Simulation summary

- TiSiGe (space group Fdd2, No. 43): r²SCAN average volume per atom 14.9 A^3/atom
- Ge4Se3Te (space group Pm), -0.8% uniaxial strain along [010]: rev-vdW-DF2 average volume per atom 24.7 A^3/atom
- Cu8Mo (space group I4/mmm, No. 139): GFN1-xTB (tight binding) average volume per atom 15.5 A^3/atom
- In4Ba4AsP3 (space group Pm, No. 6): PET-OMAD-S (machine-learned potential) average volume per atom 29.8 A^3/atom
- zinc tetracyanoborate (space group P-3m1, No. 164): PET-MAD-S 1.6+D3(BJ) (machine-learned potential) average volume per atom 15.1 A^3/atom
- CoIr2Mo (space group Ama2, No. 40): GGA-PBEsol average volume per atom 13.3 A^3/atom
- IrTe6I3 (space group R-3c, No. 167): r2SCAN+rVV10 average volume per atom 34.6 A^3/atom
- Ag2Mn3Ir (space group Pm, No. 6), under biaxial strain of -3% in the (001) plane: r²SCAN average volume per atom 15.4 A^3/atom
- In4NaI5 (space group R-3m, No. 166), under biaxial strain of +2.4% in the (0001) plane: PET-OMat-S (machine-learned potential) average volume per atom 42.7 A^3/atom
- AlB2-type plutonium diboride, +1% [0001] uniaxial strain: GGA-PBEsol (remark: not the ground state) average volume per atom 11.1 A^3/atom [experiment: unstrained PuB2 (P6/mmm): volume = 11.38 Å³/atom (diffraction)]
- Sn4Pt3RhLa2 (space group P-4m2, No. 115), at 6 GPa: PET-OMat-S (machine-learned potential) average volume per atom 21.7 A^3/atom
- In6AuNiCoPd (space group Pm, No. 6), under biaxial strain of -3% in the (001) plane: PET-OMat-S (machine-learned potential) average volume per atom 19.5 A^3/atom
- Mn2FePtNi2 (space group P4mm): MACE-MPA-0 (machine-learned potential) average volume per atom 13.1 A^3/atom
- silica (space group Cc, No. 9): PET-MAD-S 1.6 (machine-learned potential) average volume per atom 15.0 A^3/atom [experiment: volume = 14.74 Å³/atom (diffraction)]
- Sr2Bi2O2Se3 (space group C2/m), +1.5% biaxial strain in the (001) plane: HSE average volume per atom 25.3 A^3/atom [experiment: unstrained Sr2Bi2O2Se3 (P21/c): volume = 24.33 Å³/atom (295 K, diffraction)]
- calcium orthovanadate (space group C2/m, No. 12): r²SCAN average volume per atom 13.0 A^3/atom
- CeSb5 (space group C2/m, No. 12): BEEF-vdW average volume per atom 28.9 A^3/atom
- Zn2Pb2SSe3 (space group P3m1, No. 156): PET-OMAD-S (machine-learned potential) average volume per atom 28.0 A^3/atom
- cubic gallium antimonide: r²SCAN average volume per atom 28.8 A^3/atom
- In2GaAlSb4 (space group Amm2), -0.5% biaxial strain in the (001) plane: MACE-MPA-0 (machine-learned potential) average volume per atom 32.7 A^3/atom
- Sn8InTlZn6Ba4 (space group I-42m, No. 121): r²SCAN average volume per atom 27.1 A^3/atom
- GaInPAs (space group Pmn2_1, No. 31): r²SCAN average volume per atom 24.2 A^3/atom
- lutetia (space group Cmcm, No. 63), under biaxial strain of -1% in the (010) plane: GGA-PBEsol average volume per atom 12.3 A^3/atom [experiment: unstrained Lu2O3 (I213): volume = 13.94 Å³/atom (diffraction)]
- ilmenite cadmium metastannate (space group R-3, No. 148), -1% [11-20] uniaxial strain: LDA average volume per atom 12.7 A^3/atom